{"formula": "Ca2 Lu1 O6 Sb1", "sg": "#148", "xc": "DFT (r2SCAN)", "volume [Å³ per atom]": 13.0}
{"formula": "Ag1 Co2 Cu6 Ni6", "sg": "#42", "xc": "DFT (r2SCAN)", "volume [Å³ per atom]": 11.4}
{"formula": "Cr1 Mn3 Mo1 V1", "sg": "#139", "xc": "DFT (r2SCAN)", "remark": "doubtful: the cells may be in different spin or electronic states, so their differences needn't come from the stated change", "volume [Å³ per atom]": 14.5}
{"formula": "O2 Sn1 Sr1", "sg": "#59", "xc": "DFT (r2SCAN)", "volume [Å³ per atom]": 21.2}
{"formula": "Al2 As3 B1", "sg": "#119", "xc": "DFT (r2SCAN)", "volume [Å³ per atom]": 19.7}
{"formula": "BaSr5O6", "sg": "C2/m", "xc": "rigid-ion Morse (force field)", "volume [Å³ per atom]": 17.6}
{"formula": "Bi1 S1 Sb1 Se1 Te1", "sg": "#12", "xc": "rev-vdW-DF2", "volume [Å³ per atom]": 29.0}
{"formula": "Mo3 Nb1 Ta1 W1", "sg": "#11", "xc": "DFT (r2SCAN)", "volume [Å³ per atom]": 16.4}
{"formula": "Sc4Sb2PS", "sg": "Cmmm", "xc": "PET-MAD-S 1.6 (machine-learned potential)", "volume [Å³ per atom]": 22.2}
{"formula": "B4 Ta3", "sg": "#71", "xc": "PET-MAD-S 1.6 (machine-learned potential)", "volume [Å³ per atom]": 10.3, "experimental value": "volume 10.30 Å³/atom (diffraction)"}
{"formula": "O4 Si1 Zr1", "sg": "#141", "xc": "rigid-ion Morse (force field)", "volume [Å³ per atom]": 10.9, "experimental value": "volume 10.86 Å³/atom (diffraction)"}
{"formula": "Co1 Ni4", "sg": "#12", "xc": "MACE-MPA-0 (machine-learned potential)", "volume [Å³ per atom]": 10.9}